SnZn2S3 (P3m1) / PBE / directional harmonic mean hole mass ⟨1/mh*⟩⁻¹ 0.531 m_0
hexagonal boron nitride / mBJ / calculated Eg^dir 5.354 eV [experiment: BN (hexagonal (layered), P63/mmc): smallest direct gap 6.42 eV (film, 300 K, photocurrent excitation spectroscopy)]